YCuBi2 [P4/nmm] / N12 / calculated band gap: 0.00 eV
CaCuBi(100) surface [P4/nmm], d_slab = 11.3 Å / vdW-DF-cx / calculated band gap: 0.00 eV
YHOSe [P21/m], (100) surface, 10.3 Å film / HSE06 / calculated band gap: 3.23 eV
CsNa₂CuS₂(100) surface [I4/mmm], d_slab = 9.9 Å / HSE06 / calculated band gap: 2.48 eV
Nb₄Pd₄Si₃Ge [Pm] / PBEsol / calculated band gap: 0.00 eV
InAl₂NP₂(100) surface [I4̄m2], d_slab = 9.4 Å / r2SCAN+SOC / calculated band gap: 0.85 eV
wolframite-type iron(II) molybdate(110) surface, d_slab = 3.6 Å / r2SCAN / calculated band gap: 0.36 eV
Al₂Te₅ [I4/m] / mTASK / calculated band gap: 1.97 eV
Al2S2Se [C2/m], sheet, 2 layers / HSE06+D3 / calculated band gap: 3.09 eV
NaAlPo₂(101) surface [I4/mcm], d_slab = 8.0 Å / mBEEF / calculated band gap: 1.58 eV
ZnPI [P2₁/m] / PBEsol+D3 / calculated band gap: 0.00 eV
YScAsTe(112̄0) surface [R3m], d_slab = 4.0 Å / HSEsol / calculated band gap: 0.00 eV
Ba₂H₃I(112̄0) surface [P3̄m1], d_slab = 11.1 Å / WC / calculated band gap: 2.33 eV
YAu [Cmcm] / HSE06 / calculated band gap: 0.00 eV
MgPtNiAl(110) surface [F4̄3m], d_slab = 17.0 Å / HSE06 / calculated band gap: 0.00 eV
Na3BrI2 [Immm], (001) surface, 13.3 Å film / rSCAN / calculated band gap: 3.74 eV
La₃NiCu₃(001) surface [C2/m], d_slab = 14.5 Å / HSE06 / calculated band gap: 0.00 eV
YPd2Ga [Pnma] / HSE06 / calculated band gap: 0.00 eV
YbPdZn [Pnma] / r2SCAN / calculated band gap: 0.00 eV
potassium hexafluoroplatinate(V) (KPtF₆) [R3̄m], (112̄0) surface, d_slab = 11.4 Å / r2SCAN / calculated band gap: 0.00 eV
Zr₂N₂S(112̄0) surface [P3̄m1], d_slab = 7.2 Å / HSE06 / calculated band gap: 1.81 eV [experiment: Zr2N2S (P63/mmc): optical gap = 2.9 eV (film, nanostructure, 99 nm, ellipsometry)]
Ti₄RhPd(101) surface [P4/mmm], d_slab = 11.6 Å / HSE06 / calculated band gap: 0.00 eV
MgYAu₂(101̄0) surface [P6₃/mmc], d_slab = 8.0 Å / r2SCAN+SOC / calculated band gap: 0.00 eV
WMo₃Ru₄(112̄0) surface [P6̄m2], d_slab = 4.1 Å / HSE06 / calculated band gap: 0.00 eV